First-principles data

## alpha-PbO2-type TiO2
WC results
calculated energy band gap: 2.6 eV
measured: TiO2 (Pbcn): band gap = 3.18 eV (powder, nanostructure, valence-loss EELS and UV-VIS diffuse reflectance)

## IrCo2Cu2Al10 [No. 99], biaxially strained by +2% in the (001) plane
DFT-LDA results
average DOS within approximately ±0.4 eV of the Fermi level: 0.443 states/eV per atom

## ZrSe2 [P-3m1]
PBE+D3(BJ) results
ΔE (vs. P42/nmc phase): -241.7 meV per atom

## SrPd2Ge2 [No. 139], at 8 GPa
r2SCAN meta-GGA results
a-axis lattice constant: 4.284 Å
lattice parameter c: 10.06 Å
crystal density: 8.020 g/cm³
average distance from each atom to its closest neighbor: 2.643 Å
measured: SrPd2Ge2 (ThCr2Si2 type, I4/mmm) at ambient pressure: a = 4.42, c = 10.104 Å (X-ray powder diffraction)

## Al3As2Sb [No. 119]
DFT (PBEsol) results
formation energy per atom: -0.3 eV per atom

## RuCo4Si10 [No. 139], biaxially strained by +2% in the (001) plane
DFT (PBE) results
calculated energy band gap: 0.0 eV

## CoPt2Al [R3m]
EAM (force field) results
elastic stiffness constant C44: 53.54 GPa
isotropic Poisson ratio (VRH): 0.362
longitudinal sound velocity v_l (polycrystalline): 4.495 km s⁻¹
isotropic aggregate V_S: 2.091 km s⁻¹
θ_D from the mean sound velocity: 289.2 K

## Ag6ZnSn [No. 25], biaxially strained by +1.2% in the (100) plane
DFT (PBEsol) results
average DOS within approximately ±0.2 eV of the Fermi level: 0.327 states/eV per atom
mean in-plane stress (negative in compression): 1.700 GPa

## CuGaO2 [No. 36], at 10 GPa
DFT (PBE) results
remark: doubtful
average DOS within approximately ±0.2 eV of the Fermi level: 0.075 states/eV per atom

## SnTiO2Se [Pmm2]
HSEsol results
calculated energy band gap: 0.0 eV

## HfZrTiO6 [No. 44]
MACE-MPA-0 (machine-learned potential) results
formation energy per atom: -3.3 eV per atom

## Zr2TiSiO8 [I-4m2]
SevenNet-l3i5 (machine-learned potential) results
remark: without LO-TO splitting
highest phonon wavenumber at q = 0 (without LO–TO splitting): 914 cm^-1